DFT results

formula & space group & case & functional & remark & result & experimental value \\
\hline
VSc$_2$PO$_8$ & I$\bar{4}$m2 & - & GGA-PBEsol & - & atomic volume 11.1 Å³/atom & - \\
CrFeSr$_2$Se$_6$ & Fm$\bar{3}$m & - & AM05 & - & magnetic moment 0.64 μ_B/atom & - \\
Al$_5$Co$_2$Ta & I4/mmm & - & AM05 & - & density of states within about 0.2 eV of the Fermi energy 0.222 states/eV per atom & - \\
Al$_3$Co$_3$Ta$_2$ & P4mm & - & GGA-PBEsol & - & formation enthalpy -0.27 eV per atom & - \\
InCuCo$_4$ & F$\bar{4}$3m & parallel spin configuration & GGA-PBEsol & - & theoretical energy gap 0.00 eV & - \\
fluorine (F) & R$\bar{3}$m & at 6 GPa & vdW-DF2 & doubtful & m$_h$* (harmonic average over directions) 2.338 m_e & - \\
KLaSn2O6 & P4/mmm & +1.2% uniaxial strain along [100] & vdW-DF-cx & - & average electron effective mass 0.16 m_e & - \\
Ga2P2SnO8 & P-3 & on the lattice of In2P2SnO8 & HSE06 & - & theoretical minimum direct band gap 5.095 eV & - \\
VW$_3$S$_8$ & P$\bar{6}$m2 & - & r2SCAN+rVV10 & doubtful: it includes the strain energy of another functional's geometry & formation enthalpy -1.01 eV per atom & - \\
lead(II) oxide (PbO) & Fm$\bar{3}$m & - & GGA-PBEsol & - & atomic volume 17.3 Å³/atom & PbO (P4/nmm): volume 19.65 Å³/atom (30 K, diffraction) \\
Ni$_8$RhFe$_3$ & C2/m & - & GGA-PBEsol & - & formation enthalpy -0.06 eV per atom & - \\
AlMg$_2$NaSeS$_3$ & Cm & - & r²SCAN & - & average electron effective mass 0.28 m_e & - \\
TaK$_3$SeTe$_3$ & Cmc2$_1$ & ordering with Cm symmetry, 39% of pairs unlike & SevenNet-0 (machine-learned potential) & - & formation enthalpy -0.87 eV per atom & - \\
Pd$_3$Co & Pmmn & parallel spin configuration & GGA-PBEsol & - & atomic volume 13.7 Å³/atom & - \\
Zn$_4$HgS$_2$Te$_3$ & Cm & -2.25% biaxial strain in (001), no Poisson relaxation & HSE06 & - & theoretical minimum direct band gap 1.586 eV; strain energy per atom 11.35 meV per atom; avg. in-plane stress (+ = tension) -3.086 GPa & - \\
Ag4PbGeSe2Te4 & Cm & - & PET-MAD-S 1.6 (machine-learned potential) & - & compression modulus 36 GPa & - \\